* In6Se5S (space group Cm, no. 8): r²SCAN+D3(BJ) mh* (harmonic average over directions) 0.247 m₀
* LiGaS2 (lithium gallium disulfide) (space group Pna21, no. 33), (010) surface plane, 15.8 Å thick film: optB88-vdW ionization potential (IP) 6.6 eV
* Zn5S3Te2 (space group C2, no. 5), (100) surface plane, 4.5 Å thick film: DFT-r2SCAN conduction band minimum below the vacuum level 3.7 eV
* Cu3Al5 (space group Pmm2): DFT-PBE unit-cell edge length a 3.804 Å, cell parameter along the b axis 5.636 Å, cell length c 5.392 Å
* AlGa3In2As3P3 (space group Cm, no. 8): MACE-MPA-0 (machine-learned potential) bulk modulus B0 69 GPa
* galena (PbS) (space group Fm-3m), (001) surface, 9.0 Å film: DFT-PBE average nearest-neighbor distance 2.896 Å, film thickness (nucleus to nucleus) 5.823 Å, minimum interatomic distance 2.881 Å
* Na2CdCl4 (sodium cadmium chloride) (space group Pbam, no. 55): DFT-PBE computed bandgap 3.8 eV
* BN (boron nitride) (space group P-6m2, no. 187), two-dimensional crystal, 2-layer: DFT-r2SCAN (remark: doubtful) ionization potential (IP) 6.1 eV
* zincblende indium mononitride, (110) surface plane, 12.5 Å thick film: PBE+rVV10L (remark: doubtful: it includes the strain energy of another functional's geometry) surface energy per unit area 1.5 J m⁻²
* CdPbSSe (space group R3m, no. 160), (11-20) surface plane, 8.5 Å thick film: BLYP ionization potential (IP) 5.0 eV
* rocksalt titanium(IV) carbide (space group Fm-3m, no. 225), (001) surface plane, 12.9 Å thick film: vdW-DF-C09 electron work function 4.6 eV [experimental value: work function 3.8 eV ((001) face, experiment quoted from Oshima et al.)]
* intermetallic Ti4Ga3Al (space group Pmmm, no. 47), Sn-for-Ga substitution (SnGa) (site 1 of 3), substituted fraction x = 1/12: DFT-PBEsol substitution energy 0.5 eV